Simulation summary

Crystal & Space group & Case & Functional & Result & experiment \\
\hline
SSe$_3$W$_2$ & - & 2D form, under an in-plane biaxial strain of +0.5% & GFN1-xTB (tight binding) & electron band mass 0.44 m₀ & - \\
L12 FeNi$_3$ & Pm$\bar{3}$m, no. 221 & - & r²SCAN & mean atomic volume 11 A^3/atom & volume 11.14 Å³/atom (diffraction) \\